DFT results

[PBEsol] Ta2Al in Cmcm: volume per atom = 16.9 Å³ per atom
[r²SCAN] AuCa2Sb in Fm-3m: volume per atom = 26.3 Å³ per atom
[PBEsol] tetrataenite (FeNi): volume per atom = 10.8 Å³ per atom [measured: volume = 11.49 Å³/atom (diffraction)]
[r²SCAN] In2Ga2AsP3 in C2: volume per atom = 23.5 Å³ per atom
[SevenNet-0 (machine-learned potential)] Ga2Al3P4As in Imm2: volume per atom = 21.3 Å³ per atom
[HSE06] ordered Sn0.875Ge0.125 in Cm: volume per atom = 33.5 Å³ per atom
[MACE-MPA-0 (machine-learned potential)] Sn2NiRuV2 in I-42d: volume per atom = 17.8 Å³ per atom
[SevenNet-0 (machine-learned potential)] Al2Mo5V in P-4m2: volume per atom = 15.2 Å³ per atom
[PBEsol] ZnBeMgSe3 in P3m1: volume per atom = 21.7 Å³ per atom
[PBEsol] Cs2SeF4Cl2 in I4/m: volume per atom = 28.4 Å³ per atom
[PET-OMat-S (machine-learned potential)] CdCN2 (cadmium cyanamide) in R-3m: volume per atom = 13.7 Å³ per atom [measured: volume = 13.10 Å³/atom (diffraction)]
[PBEsol] MgTl2F4 in I4/mmm: volume per atom = 16.1 Å³ per atom
[OFR2] NbWCN in Pmma: volume per atom = 10.5 Å³ per atom
[HSE06] Sb2S5 (antimony pentasulfide) in C2/c: volume per atom = 26.0 Å³ per atom
[r²SCAN] BeNaAs in P63/mmc: volume per atom = 18.7 Å³ per atom [measured: volume = 18.85 Å³/atom (diffraction)]
[PET-MAD-S 1.6 (machine-learned potential)] Cu3Rb2KAsP in R3m: volume per atom = 26.2 Å³ per atom
[GFN1-xTB (tight binding)] ordered In0.25Ga0.75As in Pmm2, under biaxial strain of +1% in the (010) plane: volume per atom = 24.6 Å³ per atom
[HSE06] PdPtNb2 in P4/mmm: volume per atom = 15.9 Å³ per atom
[HSE06] GaCaBa in P4/nmm: volume per atom = 36.8 Å³ per atom
[HSE06] ZnRbAs in P63/mmc: volume per atom = 28.9 Å³ per atom
[PBEsol] PdRb2F5 in P4/mmm: volume per atom = 19.2 Å³ per atom
[PBEsol] In2Cu2Se3S in C2, at 4 gigapascals: volume per atom = 22.0 Å³ per atom
[PBEsol] Sn2Pd2Ba in C2/m: volume per atom = 24.5 Å³ per atom
[SG4] ordered Al0.5In0.25Ga0.25 in P4/mmm: volume per atom = 18.8 Å³ per atom